Simulation summary

- Ga2SeS [P-6m2]: HSE06@PBE calculated min. direct gap 1.877 eV
- Pt₂NiGe₂ [Amm2, no. 38], pressurized to 7.5 GPa: PBE lattice parameter a 7.518 Å, unit-cell edge length b 3.357 Å, unit-cell parameter c 11.79 Å, mass per unit volume 13.26 g/cc, average nearest-neighbor distance 2.466 Å, shortest Ge–neighbor distance in the first coordination shell 2.422 Å
- CaMg₃H₈ [Immm, no. 71], pressurized to 3 GPa: r²SCAN0 calculated VBM–CBM gap 4.77 eV
- L12 TaCo3 [Pm-3m], +1.5% biaxial strain in the (111) plane: PBEsol (remark: doubtful) E(ε) − E(0) 9.006 meV/atom
- Cu2InAlO4 [P-3m1]: PBE (remark: doubtful) m_h* (harmonic average over directions) 3.498 m0
- Y₂Ni₃PCl [R3m, no. 160], uniaxially strained by +2% along [0001], zero transverse strain: MACE-MPA-0 (machine-learned potential) (remark: doubtful: it relaxed to a cell whose proportions differ from the given one's by over 8%) E(ε) − E(0) 1.361 meV/atom, uniaxial tensile stress (negative in compression) 1.105 GPa
- ZnTe [P6₃mc, no. 186]: PET-MAD-S 1.6+D3(BJ) (machine-learned potential) mean atomic volume 28.0 Å³/atom [experiment: ZnTe (F-43m): volume 28.22 Å³/atom (diffraction)]
- HfSiC2 [P63mc]: PET-MAD-S 1.6 (machine-learned potential) c44 58.67 GPa
- MnFeNi₆ [P4/mmm, no. 123]: PBE average DOS within approximately ±0.2 eV of the Fermi level 0.706 states/eV per atom, spin polarization near E_F -39.75 %, largest local magnetic moment (spin contribution) 3.241 μB
- Zr₂Si₃C₅ [R3m, no. 160]: MACE-MPA-0 (machine-learned potential) softest optical mode frequency at q = 0 (negative if unstable) -52.15 1/cm
- ordered In₀.₇₅Ga₀.₂₅P [Amm2, no. 38], C2-ordered: revPBE+D3(BJ) calculated VBM–CBM gap 0.66 eV [experiment: In0.75Ga0.25P (P63mc): band gap 1.6 eV (nanostructure, 10 K, photoluminescence assigned to band-to-band emission)]
- YTlOSe [Pmm2, no. 25], +1.6% (010) biaxial strain, out-of-plane dimension fixed: PBE effective mass of electrons 0.48 m0